compound  symmetry  system  theory  remark  result  measured
Ga$_{2}$AlBP$_{4}$  Pm  -  DFT-LDA  doubtful: it includes the strain energy of another functional's geometry  formation energy from the elements -0.30 eV/atom  -
MgSc$_{6}$HfO$_{12}$  C2  -  DFT (PBE)  -  conduction-band effective mass 0.78 m_e  -
SnO$_{2}$ (tin dioxide)  Pccn  -  r2SCAN meta-GGA  -  cell volume per atom 18.1 Å³/atom  SnO2 (P42/mnm): volume = 11.97 Å³/atom (diffraction)
Mg$_{3}$GaAlO$_{6}$  R3m  -  DFT (PBE)  -  formation energy from the elements -2.44 eV/atom  -
ordered CdS$_{0.8}$Se$_{0.2}$  Cm  -  r2SCAN meta-GGA  -  conduction-band effective mass 0.14 m_e  -
MnAu  Pm-3m  -0.5% uniaxial strain along [001]  DFT-LDA  -  density 13.98 g/cm3; mean NN distance 2.689 Å; shortest Au nearest-neighbour distance 2.689 Å; longest Au bond length in the first coordination shell 2.689 Å; mean transverse strain ε$_{trans}$ 0.245 %  -
Pd4SiGe  P-6m2  at 9 GPa  DFT (PBEsol)  -  lattice constant a 4.168 Å; lattice constant c 5.447 Å; density 10.66 g/cm3; mean NN distance 2.502 Å; shortest Si nearest-neighbour distance 2.407 Å; longest Si bond length in the first coordination shell 2.407 Å  -
Fe$_{3}$CoB$_{2}$  Fmm2  +0.8% biaxial strain in the (010) plane  DFT-LDA  -  cell volume per atom 8.3 Å³/atom  -
Ge$_{2}$Si  P3m1  -  DFT (PBE)  -  cell volume per atom 22.5 Å³/atom  -
ScNbPS$_{2}$  R3m  -1.5% biaxial strain in the (0001) plane, other dimensions held  PBE+D3(BJ)  -  calculated band gap E$_{g}$ 0.00 eV  -
V$_{11}$CoB$_{8}$  P2/m  -  DFT (PBE)  -  net magnetic moment μ 0.10 μB/atom  -
K$_{2}$FeCoSe$_{4}$  C2  +2.4% biaxial strain in the (001) plane, other dimensions held  DFT (PBE)  -  mean NN distance 2.610 Å; shortest Se nearest-neighbour distance 2.328 Å; longest Se bond length in the first coordination shell 2.340 Å  -
alpha-LiAlO2  R-3m  -  DFT (PBEsol)  -  lattice constant a 2.803 Å; lattice constant c 14.19 Å; density 3.401 g/cm3; mean NN distance 1.962 Å; shortest O nearest-neighbour distance 1.915 Å; longest O bond length in the first coordination shell 2.102 Å  a = 2.801, c = 14.214 Å (α, NaHF2 type), density = 3.401 g/cm³ (α)
Cd$_{2}$HgTe$_{3}$  I$\bar{4}$m2  -  Stillinger-Weber (force field)  -  softest optical mode frequency at q = 0 (negative if unstable) 51.92 cm⁻¹  -
LaFe$_{3}$B$_{4}$O$_{12}$  R32  +0.75% biaxial strain in the (0001) plane  PBEsol+U  not the ground state  net magnetic moment μ 0.75 μB/atom  -
alpha-cristobalite germanium dioxide  P4$_{1}$2$_{1}$2  -  SevenNet-l3i5+D3(BJ) (machine-learned potential)  -  cell volume per atom 14.6 Å³/atom  GeO2 (P42/mnm): volume = 9.26 Å³/atom (diffraction)
LiTl$_{2}$InF$_{6}$  Fm$\bar{3}$m  +2% uniaxial strain along [001]  vdW-DF2  -  cell volume per atom 16.3 Å³/atom  -
Nb$_{2}$C (diniobium carbide)  P$\bar{3}$m1  -  DFT (PBEsol)  -  cell volume per atom 13.8 Å³/atom  -
Ta$_{3}$SnS$_{6}$  P6$_{3}$/mcm  -2.4% biaxial strain in the (11-20) plane  DFT (PBEsol)  -  lattice constant a 5.640 Å; lattice constant c 14.15 Å; density 7.152 g/cm3; mean NN distance 2.473 Å; shortest Ta nearest-neighbour distance 2.437 Å; longest Ta bond length in the first coordination shell 2.488 Å  -
Na$_{4}$CuPdF$_{8}$  P$\bar{1}$  +1.6% biaxial strain in the (100) plane, other dimensions held  MACE-MPA-0 (machine-learned potential)  -  strain energy per atom 1.680 meV per atom; direction-averaged in-plane stress σ$_{ip}$ (positive for tension) 1.173 GPa  -
BeZn2S2Se  P3m1  -  HSE06@PBE  -  calculated band gap E$_{g}$ 3.08 eV  -
GeSi2O6  C222  -2% uniaxial strain along [001]  DFT (PBE)  -  strain energy per atom 1.417 meV per atom; uniaxial normal stress (compression negative) -1.430 GPa  -
Ta$_{5}$NbN$_{3}$  Cm  -  DFT-LDA  -  DOS within ~0.2 eV of E$_{F}$ 0.352 states/eV per atom  -
Be$_{3}$Cd$_{2}$Zn$_{2}$Se$_{7}$  R3m  -  r2SCAN meta-GGA  -  calculated E$_{g}$^dir 1.751 eV  -
Si3Ge2Sn  P3m1  +0.5% uniaxial strain along [0001]  DFT (PBE)  -  cell volume per atom 24.0 Å³/atom  -
ordered Ge$_{0.125}$Si$_{0.875}$  P$\bar{4}$3m  -3.6% biaxial strain in the (001) plane  PET-MAD-S 1.6 (machine-learned potential)  -  cell volume per atom 19.6 Å³/atom  -
Fe5ZnO8  F-43m  -  WC  -  net magnetic moment μ 1.00 μB/atom  Zn0.5Fe2.5O4 (alloy, spinel, Fd-3m): saturation moment per atom = 0.829 μB
HAlO$_{2}$  -  atomically thin sheet, -1.2% uniaxial strain in its plane, at right angles to a shortest lattice vector  r2SCAN+D4  -  valence band maximum below the vacuum level 6.01 eV  -
B1 barium selenide  -  -0.75% biaxial strain in the (001) plane  DFT (PBEsol)  -  static dielectric constant ε$_{0}$ 13.4  unstrained BaSe (Fm-3m): static permittivity = 10.7
cubic perovskite barium stannate  -  -1% uniaxial strain along [001]  PBE+SOC  -  cell volume per atom 14.6 Å³/atom  unstrained BaSnO3 (Pm-3m): volume = 13.87 Å³/atom (diffraction)
TiS  P63/mmc  +1% uniaxial strain along [0001]  optB88-vdW  -  DOS within ~0.2 eV of E$_{F}$ 0.593 states/eV per atom; Fermi-surface average of v$_{F}$ 2.605 10⁵ m/s  -
AuLi$_{5}$Cl$_{6}$  R3  +1.2% uniaxial strain along [0001]  DFT (PBE)  -  cell volume per atom 21.9 Å³/atom  -